Computed values

[PBEsol] lanthanum yttrium aluminum oxide LaYAl2O6 (space group #121) (remark: without LO-TO splitting): maximum zone-center phonon frequency (no LO-TO splitting) = 760 1/cm
[PBE+D3(BJ)] ordered In0.75Ga0.25Se0.5S0.5 (space group #156), biaxially strained by -2% in the (0001) plane: effective mass of electrons = 0.13 m_0
[PBE] ordered Ge0.2Si0.8 (space group #160): computed minimum direct band gap = 1.343 eV
[PET-OMat-S (machine-learned potential)] lanthanum manganese iron silicide La4Mn3FeSi4 (space group #25), biaxially strained by +3% in the (001) plane: strain energy per atom = 13.39 meV/atom, average in-plane stress (tensile positive) = 3.270 GPa
[AM05] c-boron phosphide: incompressibility = 167 GPa; vs measured: bulk modulus = 172 GPa
[PBEsol] VC (vanadium carbide) (space group #187), biaxially strained by +2% in the (0001) plane: volume per atom = 9.3 Å3/atom; vs measured: unstrained VC (Fm-3m): volume = 9.14 Å³/atom (diffraction)
[HSE06@PBE] orthorhombic antimony selenide, (100) plane strained biaxially by +3%, remaining dimensions unchanged: computed band gap = 1.44 eV; vs measured: unstrained Sb2Se3 (Pnma): band gap = 1.2 eV (300 K)
[PET-OMat-S (machine-learned potential)] ErNbC2 (space group R-3m): frequency of the lowest Γ-point optical mode (negative values denote imaginary frequencies) = 123.7 1/cm